First-principles data

half-Heusler TaIrGe; PET-MAD-S 1.6 (machine-learned potential); E<sub>f</sub> -0.7 eV per atom
ordered Mg<sub>0.5</sub>Hg<sub>0.5</sub>Te(100) (No. 31), 4.6 Å thick film; HISS+SOC; calculated smallest direct gap 2.832 eV
Sr2CN2F2 (P-3m1), (11-20) surface, 4.0 Å film; HSE06; IP 5.3 eV
gallium nitride, Ca<sub>Ga</sub> defect, on 1 of 18 sublattice sites; HSE06; calculated largest energy gap near the Fermi level 2.646 eV; calculated HOMO-LUMO gap 0.000 eV; total spin magnetic moment of the cell 1 Bohr magnetons; largest on-site spin moment 0.165 Bohr magnetons [experiment: undoped GaN (wurtzite, P63mc): band gap = 3.4 eV (optical)]
Mo<sub>3</sub>N<sub>2</sub>(10-11) (No. 167), 6.2 Å thick film; GGA-PBEsol; density of states N(E) averaged over approximately E<sub>F</sub> ± 0.2 eV 0.655 states/eV per atom
Cs2InBr5 (P4/mmm); r²SCAN; V/N 42 Å^3/atom
RhIn<sub>5</sub> (No. 140), Rh<sub>i</sub><sup>0</sup> defect, 24-atom simulation cell; r²SCAN; density of states N(E) averaged over approximately E<sub>F</sub> ± 0.4 eV 0.349 states/eV per atom
CsAlTe<sub>2</sub> (No. 15); DD-RSH-CAM; calculated band gap 3.4 eV
L12 Ni<sub>3</sub>Ge, Li<sub>Ge</sub> defect, on 1 of 8 sublattice sites; MACE-MPA-0 (machine-learned potential); substitutional energy 1.0 eV
Pd<sub>5</sub>Sn (No. 12); rev-vdW-DF2 (remark: doubtful: it includes the strain energy of another functional's geometry); E<sub>f</sub> -0.2 eV per atom
Bi<sub>2</sub>Si<sub>3</sub>O<sub>9</sub> (No. 176), Cr<sub>Bi</sub> defect, on 1 of 4 sublattice sites; BLYP+U; total spin magnetic moment of the cell 3 Bohr magnetons; largest on-site spin moment 2.861 Bohr magnetons
Zn<sub>6</sub>SSe<sub>5</sub> (No. 25), In<sub>Zn</sub> defect (site 3 of 4), on 1 of 24 sublattice sites; LDA (remark: doubtful: it includes the strain energy of another functional's geometry); substitutional energy 1.6 eV
BaFe<sub>2</sub>P<sub>2</sub>O<sub>8</sub> (No. 148), Ge<sub>P</sub> defect, on 1 of 8 sublattice sites; r²SCAN; total spin magnetic moment of the cell 33 Bohr magnetons
Mo<sub>4</sub>Co<sub>3</sub> (No. 191), vanadium substitutional on Mo (14-fold site), x_V = 25%; GAM (remark: doubtful); density of states N(E) averaged over approximately E<sub>F</sub> ± 0.4 eV 1.129 states/eV per atom
PdAu<sub>2</sub>Cu<sub>4</sub>Sn<sub>5</sub> (No. 156), Mn<sub>Cu</sub> defect (site 1 of 4), on 1 of 12 sublattice sites; r²SCAN (remark: doubtful); total spin magnetic moment of the cell 3.36 Bohr magnetons
Cd<sub>8</sub>Zr<sub>3</sub>TiO<sub>16</sub> (No. 3); GGA-PBEsol; optical absorption threshold at 10 per micron 3.023 eV; reflectance (589 nm) 18.13 %; index of refraction at 589 nm 2.483; k (589 nm) 0.019; index of refraction at 193 nm 1.960; k (193 nm) 1.098
Ba<sub>2</sub>MgBi<sub>2</sub>(110) (No. 36), 9.6 Å thick film; HSE06; IP 3.1 eV
VNi<sub>2</sub>Al (No. 123), Va<sub>V</sub><sup>0</sup> defect, 32-atom simulation cell; GGA-PBEsol; density of states N(E) averaged over approximately E<sub>F</sub> ± 0.4 eV 0.855 states/eV per atom
Pt<sub>8</sub>Sn(001) (No. 139), 5.9 Å thick film; HSE06; E<sub>vac</sub> − E<sub>F</sub> 5.5 eV
YPt<sub>2</sub>Cu<sub>2</sub> (No. 139); HSE12s; density of states N(E) averaged over approximately E<sub>F</sub> ± 0.2 eV 0.234 states/eV per atom
Cd<sub>5</sub>ZnSe<sub>4</sub>Te<sub>2</sub> (No. 8); HSE06; calculated largest energy gap near the Fermi level 1.321 eV; calculated HOMO-LUMO gap 1.321 eV
TaW<sub>6</sub>(100) (No. 139), 6.3 Å thick film; HSE03; calculated band gap 0.0 eV
ZrTaRu (I4mm); MACE-MPA-0 (machine-learned potential); frequency of the lowest Γ-point optical mode (negative values denote imaginary frequencies) 136.6 cm⁻¹
YbPdZn(001) (No. 62), 11.7 Å thick film; GGA-PBEsol (remark: doubtful: the average over energy may be far from the value at the Fermi level itself, and can even change the other way); density of states N(E) averaged over approximately E<sub>F</sub> ± 0.2 eV 2.344 states/eV per atom
InCo<sub>3</sub>N (No. 221); PBEsol+DMFT; maximum dynamically screened moment of a d shell in the paramagnetic state 0.564 Bohr magnetons; largest instantaneous d-shell magnetic moment 1.498 Bohr magnetons; mass enhancement m*/m 2.182
Sr<sub>3</sub>Mg<sub>2</sub>(101) (No. 123), 12.3 Å thick film; GGA-PBEsol; surface energy 0.5 J m-2
BiIn<sub>3</sub>Sb<sub>2</sub>Te<sub>9</sub> (No. 8), freestanding sheet, 1 layer thick; rVV10; calculated band gap 0.3 eV
iron trigallide (No. 136), Be<sub>Ga</sub> defect (2-fold site), on 1 of 24 sublattice sites; GGA-PBEsol; lattice parameter a 6.148 Å; lattice constant c 6.435 Å; mean dopant-site bond length (CN = 2) 2.274 Å; relative variation of the volume per atom -1.291 %
Ra2Sn (Fm-3m), (110) surface, 9.0 Å film; PET-MAD-S 1.6 (machine-learned potential); surface energy 0.4 J m-2
ScPtNiGa(11-20) (No. 187), 10.4 Å thick film; r²SCAN; calculated band gap 0.0 eV
MoFeRh<sub>14</sub> (No. 123), Fe<sub>Rh</sub><sup>0</sup> defect (site 4 of 5), 32-atom simulation cell; r²SCAN (remark: doubtful); average nearest-neighbor outward relaxation at the defect site -0.013 Å; maximum host-atom displacement 0.026 Å
TiRh2Sn (I4/mmm), neutral Sn-on-Ti antisite, 32-atom cell, from the pure elements; r2SCAN+SOC; defect formation enthalpy ΔH<sub>f</sub> 2.5 eV